Calculated properties

compound  space group  system  theory  remark  result  expt.
NbSiC2  R3m  +1.8% shear strain between [11-20] and [1-100]  PBE  -  average nearest-neighbour interatomic distance 1.962 Å; shortest C–X distance (X in the first shell) 1.920 Å; distance from C to its farthest first-shell neighbor 2.060 Å  -
VHf4C5  R-3m  -  SevenNet-l3i5 (machine-learned potential)  -  lowest zone-center optical phonon frequency (negative if imaginary) 79.15 cm^-1  -
ZrSeN2S  I-4m2  -  PBE  -  ΔE_f -0.09 eV atom⁻¹  -
rutile TiO2  -  -2% uniaxial strain along [100]  LDA  -  calculated band gap 1.86 eV  unstrained TiO2 (rutile, P42/mnm): band gap = 3.0 eV (bulk)
GaN  P-6m2  -  r2SCAN+rVV10  -  average volume per atom 13.2 Å³ per atom  GaN (P63mc): volume = 11.52 Å³/atom (diffraction)
CrTiCN  R3m  on the lattice of TiMoCN  r2SCAN+rVV10  -  calculated band gap 0.00 eV  -
AlBP2  Pm  -0.5% uniaxial strain along [001]  mBJ  -  hole effective mass (harmonic mean over directions) 0.418 mₑ  -
3C-SiC  -  -  PET-OMat-S (machine-learned potential)  -  average volume per atom 10.5 Å³ per atom  volume = 10.35 Å³/atom (diffraction)
NbRuBa2O6  Fm-3m  -  PBEsol  doubtful: it includes the strain energy of another functional's geometry  ΔE_f -2.50 eV atom⁻¹  -
A-type Lu2O3  P-3m1  -  PBEsol  -  isotropic shear modulus μ (Hill approximation) 49.35 GPa; modulus of elasticity (Hill average) 134.5 GPa; elastic stiffness coefficient c11 272.2 GPa; elastic stiffness coefficient c12 156.9 GPa; elastic stiffness coefficient c13 111.0 GPa  Lu2O3 (Ia-3): Young's modulus = 200 GPa (ceramic); Lu2O3 (Mn2O3 type, Ia-3): shear modulus = 69.31 GPa (polycrystal, 293 K, 96% dense, resonance)
FeSi-type RuSi  -  -  PET-MAD-S 1.6 (machine-learned potential)  without LO-TO splitting  highest-frequency Γ mode without LO–TO splitting 404 cm^-1  -
Cs2Ge2Cl3I3  P-4m2  -  PBEsol  -  ΔE_f -1.32 eV atom⁻¹  -
La3MnBr3  Pm-3m  spins ferromagnetic  HSE06  doubtful  total magnetic moment per atom 0.71 μ_B/atom  -
Ni2Pt4Ge3  Amm2  -  PBE  -  electronic DOS in a window of about ±0.2 eV centered on the Fermi energy 0.292 states/eV per atom  -
Ga3AsSb2  I-4m2  +1.5% biaxial strain in the (001) plane  PET-OMat-S+D3(BJ) (machine-learned potential)  -  strain energy 3.200 meV atom⁻¹; average in-plane stress (tensile positive) 1.240 GPa  -
Sn2GeSi  P3m1  +1% uniaxial strain along [0001]  PET-OMAD-S (machine-learned potential)  -  average volume per atom 27.7 Å³ per atom  -
AlGaN2  P3m1  -3% biaxial strain in the (0001) plane  PBEsol  -  conduction-band effective mass 0.26 mₑ  -
Ge3Si3P8  P-6  -  PET-OMat-S (machine-learned potential)  -  isotropic shear modulus μ (Hill approximation) 23.45 GPa; modulus of elasticity (Hill average) 62.16 GPa; elastic stiffness coefficient c11 85.90 GPa; elastic stiffness coefficient c12 50.31 GPa; elastic stiffness coefficient c13 41.19 GPa; elastic stiffness coefficient c33 96.52 GPa  -
HfSi3C2Ge2  Cm  -  PBE  -  electronic DOS in a window of about ±0.2 eV centered on the Fermi energy 0.126 states/eV per atom  -
WMoS4  Pmma  at 2 GPa  PBE+D3(BJ)  -  calculated direct gap E_g,dir 1.354 eV  WMoS4 (alloy, P63/mmc) at ambient pressure: smallest direct gap = 1.85 eV (photoluminescence)
Cd6ZnSTe6  Cm  -  PET-OMat-S+D3(BJ) (machine-learned potential)  -  ΔE_f -0.39 eV atom⁻¹  -
AgTi3  Pm-3m  +1% biaxial strain in the (001) plane  PBE  -  average volume per atom 17.3 Å³ per atom  unstrained AgTi3 (P4/mmm): volume = 17.31 Å³/atom (diffraction)
Ba2BiSbO6  P4/mmm  -  PBE  doubtful: it includes the strain energy of another functional's geometry  ΔE_f -1.89 eV atom⁻¹  -
Sn2GeSi2  R3m  -  r2SCAN  -  average volume per atom 26.5 Å³ per atom  -